| compound | symmetry | case | functional | cell volume per atom [Å³ per atom] | measured |
|---|---|---|---|---|---|
| GeTe3O | Cm | - | rev-vdW-DF2 | 27 | - |
| W3Mo2 | Fmmm, no. 69 | -1.2% biaxial strain in the (100) plane | EAM (force field) | 16 | - |
| Nb2WMoSe8 | Imm2, no. 44 | +2% biaxial strain in the (010) plane | GFN1-xTB (tight binding) | 19 | - |
| B20 MnSi | P2_13, no. 198 | -1% biaxial strain in the (001) plane | GGA-PBE | 11 | unstrained MnSi (P213): volume 11.82 Å³/atom (diffraction) |